Simulation summary

| Formula | Space group | System | Method | Remark | Result | measured |
|---|---|---|---|---|---|---|
| ZnSn3O4 | Pmm2, No. 25 | - | PBE+D3(BJ) | - | mean electron mass 0.49 m_e | - |
| HZO | P4/nbm, No. 125 | - | PBEsol | - | calculated band gap 3.80 eV | - |
| Ba2SrSn3O9 | P4/mmm, No. 123 | - | r2SCAN | - | calculated band gap 1.72 eV | - |
| Ni4GeSi3 | Pm, No. 6 | - | PBE | - | mean distance from the Ni site to its 10 nearest neighbours 2.517 Å | - |
| InGa2P2As | P3m1, No. 156 | - | r2SCAN+D3(BJ) | - | mean electron mass 0.10 m_e | - |
| paraelectric lithium niobate | R-3c, No. 167 | at 5 GPa | HSE06@PBE | - | calculated band gap 4.61 eV | LiNbO3 (R3c) at ambient pressure: band gap = 3.88 eV (UV absorption edge) |
| Ga4Te2SeS | - | sheet, -1% uniaxial strain along a shortest lattice vector | LDA | - | electron affinity 4.00 eV | - |
| Pd | Fm-3m | - | EAM (force field) | - | volume 14.7 Å³/atom | volume = 14.71 Å³/atom (diffraction) |
| disilicon dinitride oxide | Cmc21, No. 36 | at 10 GPa | PBE+D3 | - | calculated smallest direct gap 6.438 eV | - |
| LiAg2Sb | Fm-3m, No. 225 | - | PBEsol | - | lowest optical phonon at the zone centre (negative if imaginary) 81.97 cm⁻¹ | - |
| YAlN2 | R-3m, No. 166 | - | PBE | - | density 5.162 g/cm³; mean distance to the nearest neighbour 2.219 Å; lattice constant a 3.222 Å; lattice constant c 15.45 Å; mean distance from the Al site to its 6 nearest neighbours 2.172 Å | - |
| Ba2BiTaO6 | R-3, No. 148 | -1% [1-100] uniaxial strain | PBE | doubtful: the cells may differ in a second way, such as a distortion that only some of them made, so their differences needn't come from the stated change | lattice constant c 14.93 Å; density 7.836 g/cm³; mean distance to the nearest neighbour 2.185 Å; shortest distance from Bi to its first shell of neighbours 2.366 Å; longest distance from Bi to its first shell of neighbours 2.373 Å; mean transverse strain 0.472 % | - |
| aluminum tantalate | C2/m, No. 12 | -1.5% equibiaxial strain in (001) | PBE | doubtful | mean electron mass 1.22 m_e | - |
| rock-salt GeSe | Fm-3m | - | WC | - | volume 22.3 Å³/atom | GeSe (Pnma): volume = 22.91 Å³/atom (diffraction) |
| CsRbH2 | R-3m, No. 166 | - | PBE+D3 | - | bulk modulus 10 GPa | - |
| Sr2BiVO6 | I4/m, No. 87 | - | PBE | doubtful | mean electron mass 2.68 m_e | - |
| HfPtS2Se2 | P2/m, No. 10 | - | LDA | - | hole mass (harmonic mean over directions) 0.487 m_e | - |
| rock-salt titanium nitride | Fm-3m, No. 225 | -2% equibiaxial strain in (001) | SCAN | - | density of states within about 0.2 eV of the Fermi level 0.395 states/eV per atom; mean Fermi velocity 7.454 10⁵ m/s | - |
| Pb6S5Se | C2/m, No. 12 | +3% biaxial strain in (001), no Poisson relaxation | PBEsol | - | calculated band gap 0.23 eV | - |
| Cs2Sn2Br3I3 | Cmmm, No. 65 | -1.5% [100] uniaxial strain | SevenNet-l3i5+D3(BJ) (machine-learned potential) | - | volume 42.2 Å³/atom | - |
| AuGaTe2 | P-3m1 | - | PBEsol | - | density of states within about 0.2 eV of the Fermi level 0.432 states/eV per atom; mean Fermi velocity 7.551 10⁵ m/s | - |
| Li2PdH4 | I4/mmm | - | PBE | - | static permittivity 10.0 | - |
| MgZnO2 | P-4m2, No. 115 | -0.5% equibiaxial strain in (001) | PET-MAD-S 1.6 (machine-learned potential) | without LO-TO splitting | top optical phonon 545 cm-1 | - |
| W3Mo5N8 | P-3m1, No. 164 | -3% equibiaxial strain in (0001) | WC | - | density of states within about 0.4 eV of the Fermi level 0.383 states/eV per atom | - |
| HfZrNbN3 | Imm2, No. 44 | +2.25% biaxial strain in (100), no Poisson relaxation | LDA | - | calculated band gap 0.00 eV | - |
| Ca2AsBr | P-6m2, No. 187 | - | PBEsol | - | hole mass (harmonic mean over directions) 0.802 m_e | - |
| chalcopyrite CdSiAs2 | I-42d | +4.5% biaxial strain in the (001) plane | PET-OMat-S+D3(BJ) (machine-learned potential) | - | energy relative to the unstrained cell 19.92 meV/atom; mean in-plane stress, positive in tension 2.772 GPa | - |
| Ga2InP3 | P3m1, No. 156 | -2.25% biaxial strain in (0001), no Poisson relaxation | GW (G0W0@PBE) | - | calculated band gap 1.73 eV | - |
| Mg3Zn4O7 | R3m | R3m order with 29% unlike pairs | MACE-MPA-0 (machine-learned potential) | - | elastic constant C44 38.19 GPa; Poisson's ratio (Hill average) 0.338; longitudinal speed of sound in a polycrystal 6.540 km/s; transverse speed of sound in a polycrystal 3.236 km/s; elastic Debye temperature 468.1 K | - |
| WMoS2Se2 | P3m1 | +0.75% biaxial strain in the (0001) plane | vdW-DF-C09 | - | hole mass (harmonic mean over directions) 0.731 m_e | - |
| ZrBr | R-3m | +2.4% biaxial strain in the (0001) plane, other dimensions held | PBE+D3(BJ) | - | mean distance to the nearest neighbour 2.778 Å; shortest distance from Zr to its first shell of neighbours 2.778 Å; longest distance from Zr to its first shell of neighbours 3.099 Å | - |
| AlB2-type magnesium diboride | - | +3% [1-100] uniaxial strain | PBE | without LO-TO splitting | top optical phonon 683 cm-1 | - |